Simulation summary

At the HSE06 level, Pb8S5SeTe2 in P2/m, no. 10 (uniaxial [001] strain of +1.5%) shows a maximum distance from S to its first-shell neighbors of 3.075 Å and a mean transverse strain ε_trans of -0.461 %. At the MS-B86bl level, ZnIn8 in I4/mmm, no. 139 shows a calculated band-gap energy of 0.00 eV. At the PBEsol level, Ta4Co3Ni in Amm2, no. 38 shows a calculated band-gap energy of 0.00 eV. At the HISS level, YSi3 in Cmcm, no. 63 (under 2 GPa) shows an average volume per atom of 18.3 A^3/atom. At the PET-MAD-S 1.6 (machine-learned potential) level, InGaAl3Sb5 in R3m (R3m order with 21% unlike pairs) shows an elastic stiffness c44 of 21.87 GPa, a maximum phonon frequency at Γ (simulation cell) of 320.7 cm⁻¹, a ΔE relative to the R3m ordered structure (14% unlike pairs) of -0.352 meV/atom, a Poisson's ratio νH in the Hill approximation of 0.279, an empirically estimated Vickers hardness of 3.780 GPa and a vL (polycrystal) of 4.141 km s⁻¹. According to rSCAN, Ag in Im-3m has a N(E) within ~0.2 eV of EF of 0.272 states/eV per atom and an average Fermi velocity of 14.37 10⁵ m/s. According to r²SCAN, MgCd2Te3 in Cm, no. 8 (Cm ordering) has an average volume per atom of 34.7 A^3/atom. At the r²SCAN level, Cd5Zn3S7Te in Cm, no. 8 shows a harmonic average of the effective mass of holes over crystal directions of 0.443 m0. According to evGW0@PBEsol, BaAl2Ti2O8 in P-3, no. 147 has a calculated band-gap energy of 6.96 eV. According to r²SCAN, Ir6LiAl5 in Cmmm (+1.5% uniaxial strain along [001], other dimensions held) has an average nearest-neighbor distance ⟨dNN⟩ of 2.571 Å, a min. Li–1NN distance of 2.597 Å and a maximum distance from Li to its first-shell neighbors of 2.601 Å. At the PBEsol level, Cd2NF in Fd-3m, no. 227 (lattice parameters set to Ca2NF values) shows a calculated band-gap energy of 0.00 eV. Experiment gives unstrained Cd2NF (alloy, Fm-3m) an optical gap of 2.48 eV (298 K, UV-vis diffuse reflectance). According to HSEsol, LiNbIrAl in P-42m (-0.8% biaxial strain in the (100) plane) has a N(E) within ~0.4 eV of EF of 0.116 states/eV per atom, a strain energy Es of 1.655 meV/atom and an average in-plane normal stress (+ tensile, − compressive) of -2.322 GPa. At the PBEsol+DMFT level, TaMn2B in Cmcm, no. 63 shows a maximum long-time d-shell magnetic moment in the paramagnetic phase of 0.343 Bohr magnetons, a max. instantaneous d moment of 1.943 Bohr magnetons and a quasiparticle mass enhancement of 1.413. According to MACE-MPA-0 (machine-learned potential), Zn6Te5O in I222 has an average volume per atom of 23.4 A^3/atom. At the PET-OMat-S (machine-learned potential) level, Gd3Si2 in P4/mbm, no. 127 shows an elastic stiffness c44 of 48.09 GPa, a Poisson's ratio νH in the Hill approximation of 0.252, a vL (polycrystal) of 3.751 km s⁻¹, a S-wave velocity of the polycrystalline material of 2.161 km s⁻¹ and a Debye temperature (elastic) of 246.7 K. According to r²SCAN, Ba4AsTe2I in I4/mmm, no. 139 has a Debye temperature (elastic) of 174.6 K. According to PBEsol, fluorite-type AuIn2 (+1.5% strain along [111], no Poisson relaxation) has a calculated band-gap energy of 0.00 eV. In the lab, unstrained AuIn2 (Fm-3m) shows a band gap of 0 eV (a metal, no gap). At the r²SCAN level, Ni3Cu5 in P4mm, no. 99 shows an average volume per atom of 11.0 A^3/atom. At the SevenNet-l3i5 (machine-learned potential) level, RbKLiSb in P-6m2, no. 187 (remark: without LO-TO splitting) shows a highest phonon wavenumber at q = 0 (without LO–TO splitting) of 257 cm⁻¹. According to r²SCAN, Pd4Ir4Si3Ge in I4mm, no. 107 (remark: without LO-TO splitting) has a highest phonon wavenumber at q = 0 (without LO–TO splitting) of 447 cm⁻¹. According to r²SCAN, Pd3Au2Sn3 in R-3m, no. 166 has an average volume per atom of 18.8 A^3/atom. At the PBEsol level, BaTiO3 in Amm2 (remark: doubtful) shows a harmonic average of the effective mass of holes over crystal directions of 1.196 m0. According to SCAN+rVV10, oxygen in R-3m, no. 166 (under 1.5 GPa) has an average volume per atom of 14.1 A^3/atom. At the SevenNet-0 (machine-learned potential) level, MgZnSn2As4 in Aem2 shows a S-wave velocity of the polycrystalline material of 1.816 km s⁻¹ and a Debye temperature (elastic) of 201.0 K. According to r²SCAN, Cs3RbOBr2 in Immm, no. 71 has an average volume per atom of 41.4 A^3/atom. According to HSE06@PBE, AlBAs2 in Cm, no. 8 has a calculated minimum vertical band gap of 1.250 eV. According to HSE06, silver indium telluride in Amm2, no. 38 has a N(E) within ~0.4 eV of EF of 0.096 states/eV per atom. At the PBEsol level, Pb2HgZnS4 in R3m, no. 160 shows an average volume per atom of 27.3 A^3/atom. At the r²SCAN+D3(BJ) level, 4H-tin disulfide (under 8 GPa) shows a cell length a of 3.569 Å, a c lattice constant of 10.76 Å, a volumetric mass density of 5.115 g/cc, an average nearest-neighbor distance ⟨dNN⟩ of 2.524 Å, a min. Sn–1NN distance of 2.523 Å and a maximum distance from Sn to its first-shell neighbors of 2.528 Å. When SnS2 (C27 polytype, P63mc) at ambient pressure is measured, a = 3.649 Å. When SnS2 (α) at ambient pressure is measured, the density is 4.5 g/cm³. According to r²SCAN, Fe4As3PSe4 in P1 (P1 order with 40% unlike pairs) has an average volume per atom of 15.4 A^3/atom. According to PBEsol, Fe5RuPd4 in Cmmm, no. 65 has a cell length a of 3.757 Å, a unit-cell edge length b of 18.77 Å, a c lattice constant of 3.667 Å, a volumetric mass density of 10.35 g/cc, an average nearest-neighbor distance ⟨dNN⟩ of 2.605 Å and a min. Fe–1NN distance of 2.572 Å. According to TM, TaCu3 in Fm-3m, no. 225 has an average volume per atom of 12.9 A^3/atom.